Calculated properties

[r²SCAN, from the optical spectrum] ThBi4Te (No. 129): intraband plasma frequency = 6.16 eV
[r²SCAN, from the optical spectrum] CsAu3 (No. 191): intraband plasma frequency = 3.72 eV
[r²SCAN, from the optical spectrum] L12 TiPt3: intraband plasma frequency = 2.60 eV
[r²SCAN, from the optical spectrum] BaMg2Pd (No. 63): intraband plasma frequency = 3.83 eV
[r²SCAN+rVV10, from the optical spectrum] LiBaBiTe (I4/mmm): intraband plasma frequency = 3.46 eV
[r²SCAN, from the optical spectrum] Ba2PbBiO6 (No. 225): intraband plasma frequency = 3.66 eV
[r²SCAN, from the optical spectrum] SrCu2Sb2 (P4/nmm): intraband plasma frequency = 4.71 eV
[PBEsol, from the optical spectrum] BaPbSn4 (No. 191), wavelength: 800, thickness: 10: intraband plasma frequency = 6.06 eV
[r²SCAN+rVV10, from the optical spectrum] Ba2AlGeF2 (No. 194): intraband plasma frequency = 2.17 eV
[PBEsol, from the optical spectrum] Sc2TiN3 (No. 164), wavelength: 633, thickness: 10: intraband plasma frequency = 4.51 eV
[PBEsol, from the optical spectrum] Mg2Ru2Ge (P4/mbm), wavelength: 633, thickness: 10: intraband plasma frequency = 3.21 eV
[r²SCAN, from the optical spectrum] NbPt2 (No. 71): intraband plasma frequency = 6.35 eV
[r²SCAN, from the optical spectrum] Mo2Ga2C (P63/mmc): intraband plasma frequency = 3.55 eV
[r²SCAN, from the optical spectrum] Hg2Cd (No. 139), wavelength: 633, thickness: 10: intraband plasma frequency = 7.50 eV
[r²SCAN+rVV10, from the optical spectrum] KNi2Se2 (I4/mmm): intraband plasma frequency = 2.56 eV
[r²SCAN+rVV10, from the optical spectrum] RbAuC4 (Pmma): intraband plasma frequency = 2.68 eV
[r²SCAN+rVV10, from the optical spectrum] Au3GaSb2 (P-62m): intraband plasma frequency = 4.98 eV
[r²SCAN, from the optical spectrum] RbMo3S3 (P63/m): intraband plasma frequency = 1.80 eV
[r²SCAN, from the optical spectrum] SrTl3 (No. 139): intraband plasma frequency = 5.61 eV
[PBEsol, from the optical spectrum] Li3Sn (No. 225), wavelength: 800, thickness: 10: intraband plasma frequency = 5.84 eV
[r²SCAN, from the optical spectrum] BaAu2 (No. 191): intraband plasma frequency = 4.16 eV
[r²SCAN, from the optical spectrum] Li2CuSi2 (No. 141), wavelength: 633, thickness: 10: intraband plasma frequency = 5.11 eV
[r²SCAN, from the optical spectrum] BaGa3Ge (No. 107), wavelength: 200, thickness: 10: intraband plasma frequency = 4.66 eV
[r²SCAN+rVV10, from the optical spectrum] orthorhombic copper(II) sulphide: intraband plasma frequency = 3.46 eV [experiment: CuS (P63/mmc): plasma energy 4.02 eV (nanostructure, Drude fit)]
[r²SCAN+rVV10, from the optical spectrum] Ca2PtCuP2 (No. 187): intraband plasma frequency = 4.10 eV
[r²SCAN, from the optical spectrum] PbCl2-type zirconium diantimonide: intraband plasma frequency = 1.88 eV
[r²SCAN, from the optical spectrum] Na3Tl5Sb (No. 193): intraband plasma frequency = 4.20 eV
[r²SCAN, from the optical spectrum] Sr2Mg7P (P-3), wavelength: 633, thickness: 10: intraband plasma frequency = 3.91 eV
[r²SCAN+rVV10, from the optical spectrum] KThSe4 (Pmmm), wavelength: 420, thickness: 10: intraband plasma frequency = 4.83 eV
[r²SCAN, from the optical spectrum] Sc2Fe3Si5 (No. 128): intraband plasma frequency = 1.55 eV
[r²SCAN, from the optical spectrum] YPd2Si2 (No. 139): intraband plasma frequency = 5.56 eV
[PBEsol, from the optical spectrum] LuRh3 (Pm-3m), wavelength: 633, thickness: 10: intraband plasma frequency = 5.82 eV